{"compound": "KErO2", "space_group": "R-3m", "system": "+1.6% uniaxial strain along [0001]", "method": "PBEsol", "remark": "doubtful: the cells may be in different spin or electronic states, so their differences needn't come from the stated change", "largest spin moment on one atom [μB]": 2.812, "energy relative to the unstrained cell [meV/atom]": 14.28, "uniaxial stress, positive in tension [GPa]": 2.202}
{"compound": "CrO", "space_group": "P42/mmc", "system": "-0.8% biaxial strain in the (001) plane", "method": "SCAN0", "largest spin moment on one atom [μB]": 3.498}
{"compound": "K2MoBr5I", "space_group": "I4mm", "method": "HSE06", "largest spin moment on one atom [μB]": 1.758}
{"compound": "KLiVF6", "space_group": "P312", "method": "r2SCAN", "largest spin moment on one atom [μB]": 0.970}
{"compound": "Cs2LiCrH6", "space_group": "P-3m1", "system": "fixed Rb2LiCrH6 cell", "method": "MS2", "largest spin moment on one atom [μB]": 2.655}
{"compound": "K2CaMnV2O8", "space_group": "P-3m1", "method": "N12", "largest spin moment on one atom [μB]": 4.366}
{"compound": "K2NaUBr6", "space_group": "Fm-3m", "method": "PBEsol", "largest spin moment on one atom [μB]": 2.685}
{"compound": "CoTeMoO6", "space_group": "P2_12_12", "method": "r2SCAN+rVV10", "remark": "not the ground state", "largest spin moment on one atom [μB]": 2.646, "expt.": "ordered moment 3.444 μB (single crystal, for Co, 5 K, single-crystal neutron diffraction)"}
{"compound": "RbFeO6I", "space_group": "P312", "system": "5 GPa", "method": "PBEsol", "largest spin moment on one atom [μB]": 1.672}
{"compound": "Ca4RuO6", "space_group": "R-3c", "system": "ε_[0001] = -0.8%, uniaxial", "method": "r2SCAN", "largest spin moment on one atom [μB]": 1.488, "energy relative to the unstrained cell [meV/atom]": 0.657, "uniaxial stress, positive in tension [GPa]": -1.933}
{"compound": "Ba2VInAl2S8", "space_group": "P-42m", "system": "fixed Sr2VInAl2S8 cell", "method": "LDA", "largest spin moment on one atom [μB]": 1.727}
{"compound": "PbCoS2", "space_group": "P4/nmm", "system": "spin-polarized, FM", "method": "GAM", "remark": "doubtful", "largest spin moment on one atom [μB]": 0.601}